1. Hf2N4TaTi (space group P2/m): DFT-PBE formation energy from the elements -1.54 eV/atom
2. FePd (space group P3m1): MEAM (force field) second-order elastic constant C44 32.14 GPa, isotropic Poisson ratio (VRH) 0.376, longitudinal wave velocity of the polycrystalline aggregate 4.863 km/s, polycrystalline transverse sound velocity 2.168 km/s, elastic Debye temperature θ_D 305.7 K
3. Sn2GeTe3 (space group P-3m1), -1% uniaxial strain along [0001]: DFT-r2SCAN σ (uniaxial, tension positive) -0.552 GPa
4. CaSe4Zn3 (space group Amm2): MACE-MPA-0 (machine-learned potential) atomic volume 27.9 A^3/atom
5. Ag3W4 (space group Fmm2): revPBE average DOS within approximately ±0.2 eV of the Fermi level 0.600 states/eV per atom
6. Ga2InO6Y (space group P-3m1): DFT-PBEsol (remark: without LO-TO splitting) highest optical phonon frequency at Γ 677 cm-1
7. HfSi4Zr (space group P2/c): SevenNet-0 (machine-learned potential) formation energy from the elements -0.57 eV/atom
8. Ge9Pb (space group C2): PW91 (remark: doubtful: it includes the strain energy of another functional's geometry) formation energy from the elements 0.25 eV/atom
9. Cl12Cs4HfSn (space group R-3m): DFT (LDA) (remark: without LO-TO splitting) highest optical phonon frequency at Γ 337 cm-1
10. CuInO2 (space group R3m): MACE-MPA-0 (machine-learned potential) atomic volume 14.3 A^3/atom; vs observed: CuInO2 (R-3m): volume = 13.60 Å³/atom (diffraction)
11. AsGa2In3P4 (space group R3m), 2 GPa: PBE+D3 atomic volume 24.0 A^3/atom
12. Na2La2Ti3O10 (space group I4/mmm), +3% biaxial strain in the (001) plane: DFT-PBEsol (remark: doubtful) harmonic mean of the directional hole effective masses 1.645 m0
13. In4Ga4SSe7 (space group P3m1), at 2 GPa: PBE+D3(BJ) atomic volume 24.9 A^3/atom
14. bct Sn (space group I4/mmm): DFT-r2SCAN theoretical density 7.239 g/cm^3, average nearest-neighbor distance ⟨d_NN⟩ 3.318 Å, lattice parameter a 3.528 Å, cell length c 4.377 Å, mean distance between the tin site and the 12 closest atoms 3.388 Å; vs observed: a = 3.182, c = 5.831 Å (diffraction); Sn (β (white), I41/amd): density = 7.31 g/cm³ (293 K)
15. NbTa5IrPt (space group Pmm2), +2% biaxial strain in the (100) plane, other dimensions held: LAK average DOS within approximately ±0.2 eV of the Fermi level 0.713 states/eV per atom
16. BaCaZr2O6 (space group P4/mmm): mBJ (remark: doubtful) harmonic mean of the directional hole effective masses 1.547 m0